Computed values

Compound & Symmetry & experiment & Method & Remark & Theoretical band gap [eV] \\
\hline
cubic Mg$_{3}$N$_{2}$ & Ia$\bar{3}$, No. 206 & band gap = 2.8 eV & evGW0 & - & 3.4 \\
rhombohedral NbSc$_{6}$O$_{12}$ & R$\bar{3}$, No. 148 & - & r²SCAN & - & 0.0 \\
tetragonal Nb$_{3}$Ba$_{4}$O$_{10}$ & I4/mmm, No. 139 & - & r²SCAN & - & 0.0 \\
tetragonal AlBa$_{3}$SbO$_{7}$ & I4mm, No. 107 & - & HSE06 & - & 3.0 \\
tetragonal V$_{2}$GaO$_{4}$ & I4$_{1}$/amd, No. 141 & - & r2SCAN+U & - & 0.0 \\
orthorhombic ZnMg$_{2}$Te$_{3}$ & Cmc2$_{1}$, No. 36 & - & G0W0 with spin-orbit coupling & - & 3.3 \\
tetragonal CdMgSe$_{2}$ & P$\bar{4}$m2, No. 115 & - & HSE06 & - & 2.5 \\
trigonal Bi$_{4}$GeTe$_{7}$ & P$\bar{3}$m1, No. 164 & band gap = 0.22 eV (0 K) & HSE06 & without spin-orbit coupling & 1.0 \\
chalcopyrite AlGaN$_{2}$ & - & - & HSE06+D3 & - & 4.4 \\
rhombohedral InO$_{6}$RhSr$_{3}$ & R$\bar{3}$c, #167 & - & r2SCAN+rVV10 & - & 2.2 \\
orthorhombic Ti$_{4}$SrO$_{9}$ & Pmmn, No. 59 & - & HSE06 & - & 4.6 \\
tetragonal ZnLa$_{2}$BaO$_{5}$ & I4/mcm, No. 140 & optical gap = 4.7 eV (roughly, from a Tauc plot for an indirect gap, at an unstated temperature, by diffuse reflectance, on a powder) & HSE06 & - & 4.7 \\
CaMgO2 & Pmmn & - & DD-r2SCANH & - & 7.6 \\
SrCaLaBiO6 & Pc & - & HSE06 & - & 4.0 \\
tetragonal Zr$_{5}$Si$_{4}$ & P4$_{1}$2$_{1}$2, No. 92 & - & r²SCAN & - & 0.0 \\
La3B2N5 & P21/c & - & DD-r2SCANH with spin-orbit coupling & - & 2.3 \\